PET-MAD-S 1.6 (machine-learned potential) gives BiCuN₂ in I4̄2d a single-crystal elastic constant C44 of 45.34 GPa and a Poisson's ratio νH in the Hill approximation of 0.399. DFT (PBEsol) gives AgGeSc in P6̄2m a mean atomic volume of 17.8 A^3/atom. DFT (PBEsol) gives a 2D form of STe₃Ti₂ (+1.5% equibiaxial in-plane strain) a N(E) within ~0.2 eV of EF of 0.589 states/eV per atom, an elastic strain energy of 3.101 meV per atom and a mean in-plane stress (σxx + σyy)/2 (negative in compression) of 0.933 N/m. DFT (PBE) gives GeHf₂ in I4/mcm (+2% biaxial strain in (001), no Poisson relaxation) an average nearest-neighbor distance of 2.810 Å, a shortest Hf–neighbor distance in the first coordination shell of 2.884 Å and a maximum first-shell bond length around hafnium of 3.618 Å. r2SCAN meta-GGA gives L12 Au₃Pd in Pm3̄m a Poisson's ratio νH in the Hill approximation of 0.425, a polycrystalline longitudinal sound velocity of 3.378 km/s, a transverse acoustic velocity vT in polycrystalline form of 1.217 km/s and a Debye characteristic temperature from elastic data of 159.7 K. PET-OMat-S (machine-learned potential) gives CdS₂Zn in R3m (ε_[0001] = -2.4%, uniaxial) an elastic strain energy of 3.846 meV per atom and a uniaxial stress (+ tensile, − compressive) of -2.170 GPa. DFT (PBE) predicts that AsCN₄Ta₆ in Pm has a shortest Ta–neighbor distance in the first coordination shell of 2.017 Å and a maximum first-shell bond length around tantalum of 2.491 Å. DFT (PBE) gives NaNbO₂ in P6₃/mmc a mean atomic volume of 11.4 A^3/atom. When it is measured, the volume is 11.01 Å³/atom (diffraction). DFT (PBE) gives PbS₄Sn₃ in R3̄m (remark: without LO-TO splitting) a highest optical phonon frequency at Γ of 223 cm⁻¹. PET-OMAD-S (machine-learned potential) gives AlInN₂ in P3m1 an enthalpy of formation of -0.64 eV per atom. GW (G0W0 from PBEsol) gives cubic perovskite O₃SrTi (-1.5% biaxial strain parallel to (111)) a computed direct band gap of 3.712 eV. As measured, unstrained O3SrTi (perovskite, Pm-3m) has a smallest direct gap of 3.75 eV (ellipsometry). GLLB-SC predicts that Ge3Si3N8 in Pm has an electron band mass of 0.37 m₀.